Computed values

GGA-PBEsol gives AuPd in Imma, #74 a total energy with respect to the R$\bar{3}$m-ordered phase of -8.337 meV atom⁻¹.
r2SCAN meta-GGA predicts that HfO$_4$W in Pc, #7 has a unit-cell parameter a of 5.022 Å, a b-axis lattice constant of 5.043 Å, a lattice parameter c of 5.290 Å, a theoretical density of 10.80 g/cc, a nearest-neighbor distance averaged over all atoms of 2.047 Å and a conventional unit cell angle β of 102.0 degrees.
r2SCAN meta-GGA predicts that ordered Sn$_{0.75}$Ge$_{0.25}$O$_2$ in Immm, #71 has a largest Ge–ligand distance in the first coordination shell of 1.965 Å.
GGA-PBEsol gives AgReO4 in I41/a (remark: doubtful) a harmonic mean of the directional hole effective masses of 2.006 m_0.
PBE+D3 predicts that ordered Cd$_{0.5}$Mg$_{0.5}$SnO$_3$ in R3, #146 has a volume per atom of 12.4 Å³/atom.
DFT-LDA gives O$_3$PbZr in P4mm, #99 a harmonic mean of the directional hole effective masses of 0.571 m_0.
GGA-PBE gives CoNi$_3$Si$_4$ in R3, #146 (biaxially strained by -1% in the (0001) plane) an electronic DOS in a window of about ±0.2 eV centered on the Fermi energy of 0.297 states/eV per atom, a strain energy E$_s$ of 2.204 meV atom⁻¹ and an avg. in-plane stress (+ = tension) of -3.214 GPa.
vdW-DF-cx predicts that BaGeMn in P4/nmm, #129 (biaxially strained by -0.8% in the (001) plane) has an electronic DOS in a window of about ±0.2 eV centered on the Fermi energy of 0.500 states/eV per atom and a maximum spin magnetic moment on a single atom of 3.582 Bohr magnetons. Measurements on unstrained BaGeMn (P4/nmm) find an ordered moment of 3.7 μB (for Mn, by neutron diffraction).
GGA-PBEsol gives MgO$_6$Sc$_2$Zr in P2$_1$/c, #14 a formation energy per atom of -3.36 eV per atom.
GGA-PBE predicts that ordered Sn$_{0.5}$Ge$_{0.5}$Se$_2$ in Cmmm, #65 has a volume per atom of 26.6 Å³/atom.
revTPSS predicts that C$_5$Ta$_2$Zr$_3$ in P$\bar{6}$m2, #187 has an electronic DOS in a window of about ±0.2 eV centered on the Fermi energy of 0.566 states/eV per atom.
vdW-DF-C09 predicts that MgO$_6$Sc$_2$Si in P$\bar{6}$m2, #187 has an electron effective mass m* of 0.61 m_0.
MACE-MPA-0 (machine-learned potential) gives Al$_6$CoRh$_3$Ru$_2$ in Pmmm, #47 a formation energy per atom of -0.89 eV per atom.
GGA-PBEsol gives NZr in P6$_3$/mmc, #194 an electronic DOS in a window of about ±0.2 eV centered on the Fermi energy of 0.343 states/eV per atom and a mean Fermi velocity ⟨v$_F$⟩ of 5.702 10⁵ m/s.
GGA-PBE predicts that Ge$_5$Si$_2$Sn$_5$ in Cm, #8 has an electronic DOS in a window of about ±0.4 eV centered on the Fermi energy of 0.109 states/eV per atom.
GGA-PBE predicts that CoGe in Pm$\bar{3}$m, #221 (↑↓↑↓ spin stacking of (111) planes) has a volume per atom of 12.4 Å³/atom.
TPSS gives ordered Si$_{0.5}$Sn$_{0.5}$ in P$\bar{3}$m1, #164 a mean Fermi velocity ⟨v$_F$⟩ of 4.574 10⁵ m/s.
GGA-PBE gives ordered In$_{0.5}$Ga$_{0.5}$Sb in P3m1, #156 (biaxially strained by -1% in the (0001) plane) (remark: without LO-TO splitting) a highest optical phonon frequency at Γ of 195 cm⁻¹.
RPBE predicts that Pt2Si in I4/mmm has a volume per atom of 16.1 Å³/atom. Experiment gives Pt2Si (I4/mmm) a volume of 15.49 Å³/atom (diffraction).
GGA-PBE gives LaO$_3$Y in P3m1, #156 (biaxially strained by -1.2% in the (0001) plane) a unit-cell parameter a of 3.766 Å, a lattice parameter c of 6.128 Å, a theoretical density of 6.083 g/cc, a nearest-neighbor distance averaged over all atoms of 2.326 Å, a shortest bond length from Y to its first coordination sphere of 2.222 Å and a largest Y–ligand distance in the first coordination shell of 2.255 Å.
GGA-PBEsol predicts that cubic Br$_6$K$_2$Sn in Fm$\bar{3}$m, #225 (under biaxial strain of +1.6% in the (001) plane, other dimensions fixed) (remark: doubtful) has a harmonic mean of the directional hole effective masses of 1.079 m_0.
GGA-PBEsol predicts that PtIr3Sn4 in R3 has a calculated band gap E$_g$ of 0.00 eV.
HSEsol predicts that an ultrathin sheet of PbSe (strained -1.2% along both in-plane axes) has a calculated minimum direct band gap of 1.690 eV.
GGA-PBE gives Al$_2$CdO$_4$ in I$\bar{4}$, #82 (at 4 GPa) (remark: doubtful) a harmonic mean of the directional hole effective masses of 8.632 m_0.
PET-OMAD-S+D3(BJ) (machine-learned potential) gives In4AlP2Sb3 in R3m a formation energy per atom of -0.01 eV per atom.
PET-OMAD-S (machine-learned potential) gives Co$_4$NiSi$_{10}$ in R$\bar{3}$m, #166 (biaxially strained by +0.8% in the (10$\bar{1}$0) plane) a strain energy E$_s$ of 1.476 meV atom⁻¹ and an avg. in-plane stress (+ = tension) of 2.412 GPa.
GGA-PBE gives wurtzite CuI (uniaxial strain ∥ [0001]: -0.8%) (remark: without LO-TO splitting) a highest optical phonon frequency at Γ of 139 cm⁻¹. Experimentally, unstrained CuI (zinc blende (gamma), F-43m) has a highest zone-centre phonon of 133.3 cm⁻¹ (single crystal, 10 K, first-order Raman scattering).
r2SCAN+D3(BJ) predicts that CS$_2$Zr$_2$ in I4/mmm, #139 (remark: doubtful) has a volume per atom of 20.7 Å³/atom.
PET-MAD-S 1.6 (machine-learned potential) gives ordered In$_{0.25}$Ga$_{0.5}$Al$_{0.25}$P in R3m, #160 a formation energy per atom of -0.51 eV per atom.
PBEsol+D3 predicts that CuK$_4$P$_2$ in R$\bar{3}$m, #166 (cell parameters taken from K$_4$CdP$_2$) has a calculated band gap E$_g$ of 0.00 eV.
HSE06@PBE predicts that BrCl$_2$K$_3$ in I4/mmm, #139 (uniaxial strain ∥ [110]: +2%) has a calculated band gap E$_g$ of 5.92 eV.
GFN1-xTB (tight binding) predicts that C$_6$Si$_5$Sn in P3m1, #156 has a calculated minimum direct band gap of 2.531 eV.